[DD-r2SCANH] C6H28N6S6Sn2 [P-1]: calculated minimum direct band gap = 5.190 eV
[PBEsol] LuSr2AsO6 [C2/m], using the Sr2LuSbO6 cell parameters: Voigt–Reuss–Hill shear modulus = 58.93 GPa, Young's modulus E in the Hill approximation = 149.3 GPa, ν_H = 0.266, polycrystalline longitudinal elastic wave velocity v_l = 5.415 km s⁻¹, polycrystalline transverse sound velocity = 3.056 km s⁻¹
[r2SCAN] HgCd2Pb2Se5 [Cm]: formation enthalpy = -0.5 eV atom⁻¹
[r2SCAN] W2NbTa3C3 [P3m1], P3m1 configuration, 12% heteroatomic pairs: density of states within about 0.4 eV of the Fermi energy = 0.329 states/eV per atom, total energy with respect to the P3m1 configuration with 0% unlike-atom pairs = -7.630 meV per atom
[r2SCAN] PtNi2Co2Fe [Amm2], Amm2 configuration, 50% heteroatomic pairs: net spin moment = 1.4 μB/atom
[r2SCAN] GaAgSe2 [Pmn21]: density of states within about 0.4 eV of the Fermi energy = 0.056 states/eV per atom, energy relative to the ordered I-42d structure = 88.75 meV per atom
[PBEsol+SOC] Fe3CoPt2 [P2/m]: density of states within about 0.2 eV of the Fermi energy = 0.647 states/eV per atom, max. atomic spin moment m_s = 2.762 Bohr magnetons, largest single-atom μ_orb (magnitude) = 0.061 Bohr magnetons
[LDA] WSi2 [Pnma], (001) plane strained biaxially by -1.6%: calculated band-gap energy = 0.0 eV [experimental value: WSi2 (hexagonal, P6222): band gap 0.4 eV (film, resistivity vs temperature)]
[Stillinger-Weber (force field)] Zn4Cd2S5Se [P3m1]: Voigt–Reuss–Hill shear modulus = 34.01 GPa, Young's modulus E in the Hill approximation = 89.49 GPa, C11 = 132.7 GPa, C12 = 57.69 GPa, C13 = 53.98 GPa, C33 = 131.7 GPa
[N12] MgAg2MnO4 [P2/m], -2.25% biaxial strain in the (001) plane: volume per atom = 11 Å³ per atom
[r2SCAN+D3(BJ)] ZnAg2Ba2O2Se2 [I4/mmm] (remark: doubtful): harmonic mean of the directional hole effective masses = 0.442 m_e
[PET-OMat-S (machine-learned potential)] CsPCl6 [F-43m]: volume per atom = 36 Å³ per atom
[r2SCAN] ZnCd2Mg2Se5 [Imm2]: crystal density = 4.598 g/cc, mean nearest-neighbor separation = 2.558 angstrom, lattice parameter a = 4.209 angstrom, unit-cell edge length b = 4.212 angstrom, unit-cell parameter c = 29.89 angstrom, average of the 4 shortest interatomic distances from the Se site = 2.583 angstrom
[MACE-MPA-0 (machine-learned potential)] Zr6GeBi2 [P-62m], P-62m configuration, 42% heteroatomic pairs: Voigt–Reuss–Hill shear modulus = 48.63 GPa, Young's modulus E in the Hill approximation = 126.8 GPa, C11 = 169.9 GPa, C12 = 81.12 GPa, C13 = 80.04 GPa, C33 = 147.3 GPa
[GW (G0W0 from r2SCAN)] C10H8N2S2 [P21/c], under 4 GPa: calculated band-gap energy = 4.1 eV
[r2SCAN] Cu21AuIr2 [P2/m]: formation enthalpy = 0.0 eV atom⁻¹
[HSE06] UAs [Pm-3m]: volume per atom = 22 Å³ per atom [experimental value: UAs (Fm-3m): volume 23.96 Å³/atom (diffraction)]
[r2SCAN] CuCo2Si2 [R3m] (remark: doubtful: it includes the strain energy of another functional's geometry): formation enthalpy = -0.1 eV atom⁻¹
[HISS] Co2Ga2Se5 [P-3m1]: max. atomic spin moment m_s = 1.456 Bohr magnetons
[r2SCAN] InCaF6 [Fm-3m]: lattice parameter a = 8.643 angstrom, crystal density = 2.767 g/cc, mean nearest-neighbor separation = 2.096 angstrom, minimum distance from Ca to its nearest neighbors = 2.247 angstrom, maximum first-shell Ca–neighbour separation r_max = 2.247 angstrom
[DD-r2SCANH] WMoIn2N6 [R3]: calculated band-gap energy = 2.1 eV
[PBEsol] PbSb2O6 [P-31m], uniaxial strain ε = -0.75% along [1-100]: m_e* = 0.40 m_e
[r2SCAN] InScLa2N [P4/mmm]: density of states within about 0.2 eV of the Fermi energy = 0.745 states/eV per atom, Voigt–Reuss–Hill shear modulus = 44.42 GPa, Young's modulus E in the Hill approximation = 111.9 GPa, C11 = 144.5 GPa, C12 = 17.99 GPa, C13 = 61.09 GPa
[PET-OMat-S+D3(BJ) (machine-learned potential)] P2S2Se [R-3m]: formation enthalpy = 0.0 eV atom⁻¹